1. CuAgAl₂C₂O₂Cl₈ (space group P1, triclinic): LC-ωPBE theoretical E_g 11.17 eV
2. ScCuTe₂ (space group P4̄2₁m, tetragonal): r2SCAN+D3(BJ) (remark: doubtful) static ε_r 23.3
3. GaBP2 (space group P3m1), +1.5% biaxial strain in the (0001) plane: HSE12s theoretical E_g 0.91 eV
4. CsMg₄PAs₂ (space group P4/mmm, tetragonal), pressure: 1.5 GPa: vdW-DF3-opt1 mean atomic volume 24.5 Å³/atom
5. La6SnSiC2 (space group Fm-3m): HSE06 hybrid DFT theoretical E_g 0.00 eV
6. A15 Nb₃Au: DFT (PBEsol) (remark: without LO-TO splitting) maximum zone-center phonon frequency (no LO-TO splitting) 230 1/cm
7. Ba2Cu2O3 (space group C2/m): DFT (PBEsol) ⟨ε_∞⟩ 4.646, isotropically averaged refractive index n(λ → ∞) 2.155
8. ZrRuAu₂ (space group P4/mmm, tetragonal): r2SCAN meta-GGA cell length a 3.920 Å, unit cell dimension c 4.396 Å, theoretical density 14.41 g cm⁻³, average nearest-neighbor distance 2.772 Å
9. HgCd₃Se₄ (space group P4̄3m, cubic), fixed HgZn₃Se₄ cell: HSE06 hybrid DFT theoretical E_g 1.38 eV
10. In₂Al₃As₃P₂ (space group Imm2, orthorhombic): r2SCAN meta-GGA longest P–neighbour distance in the first coordination sphere 2.539 Å
11. In₃Ga₅P₂As₆ (space group R3m, rhombohedral), (0001) biaxial strain, ε_∥ = +1.6%, ε_⊥ = 0: MACE-MPA-0+D3(BJ) (machine-learned potential) (remark: without LO-TO splitting) maximum zone-center phonon frequency (no LO-TO splitting) 345 1/cm
12. Lu2Si2O7 (space group C2/m), at 4 GPa: DFT (PBEsol) mean atomic volume 12.2 Å³/atom; vs measured: Lu2Si2O7 (C2/m) at ambient pressure: volume 12.51 Å³/atom (293 K, diffraction)